Simulation summary

Compound, Space group, System, Method, Result, experiment
α-SnSe, "Pnma, #62", -, r²SCAN+rVV10, ΔEf -0.48 eV atom⁻¹, formation enthalpy = -89.96 kJ/mol
Cs2SnBr6 (cesium tin bromide), "P63mc, #186", -, r²SCAN+rVV10, calculated min. direct gap 2.00 eV, -
intermetallic Ni2In2Ga (01-12), "P-3m1, #164", no spin, r²SCAN, electron work function 4.66 eV, -
SrCa4O5, I4/m, -, r²SCAN, ΔEf -3.15 eV atom⁻¹, -